formula	symmetry	system	method	remark	result	experiment
titanium indium oxide (Ti3InO)	Cmcm	neutral titanium-on-indium antisite, calculated in a cell of 30 atoms	DFT-r2SCAN	-	average outward displacement of the defect's nearest neighbors -0.049 Å; greatest distance moved by any host atom 0.073 Å	-
chromium molybdenum silver sulfide (CrMoAg6S8)	Amm2	-	DFT-PBEsol	-	calculated energy band gap 0.00 eV	-
CoNi	P-3m1	(10-11) surface, 6.2 Å film	DFT-HSE06	doubtful: the cells may be in different spin or electronic states, so their differences needn't come from the stated change	average DOS within approximately ±0.2 eV of the Fermi level 0.263 states/eV per atom; spin polarisation near the Fermi level -17.42 %; max. atomic spin moment ms 2.123 μB	-
Ba-Pd-In-Sn compound Ba2Pd4InSn3	C222	-	v2-sregTM	-	average DOS within approximately ±0.4 eV of the Fermi level 0.591 states/eV per atom	-
KHgC2N2I	Cmcm	rubidium on the potassium site, substitution level 1/6	DFT-PBEsol	-	energy of substitution -0.08 eV	-
TiNb7	I4/mmm	(100) surface, 4.6 Å film	DFT-r2SCAN	-	surface energy per unit area 2.16 J/m²	-
scandium rhodium germanide (Sc6Rh5Ge)	Immm	(001) facet, 6.8-Å-thick slab	DFT (LDA)	-	vacuum work function 3.66 eV	-
Sr2AsI	R-3m	Ba substituting for Sr, 1 in 14	DFT-r2SCAN	-	a-axis lattice constant 4.632 Å; unit cell dimension c 23.66 Å; mean distance between the dopant and its 3 nearest neighbours 3.205 Å; relative change in volume per atom 1.227 %	-
anticotunnite Li2O	-	-	HISS	-	calculated largest energy gap near the Fermi level 8.765 eV; calculated HOMO-LUMO gap 8.765 eV	Li2O (Fm-3m): band gap = 8.0 eV
Sc4PdZnAl2	R-3m	-	DFT-r2SCAN	-	a-axis lattice constant 4.748 Å; unit cell dimension c 23.23 Å	-
lanthanum aluminum niobium oxide (LaAlNb2O8)	P2	-	DFT-r2SCAN	doubtful	effective mass of electrons 4.11 m_0	-
HgBi2	P-3m1	(11-20) surface, 9.0 Å film	DFT-HSE06	-	calculated energy band gap 0.94 eV	-